## cubic La2O3 [Ia-3]
GGA-PBE results
lattice constant a: 11.40 Å
experimental value: a = 11.4 Å (powder)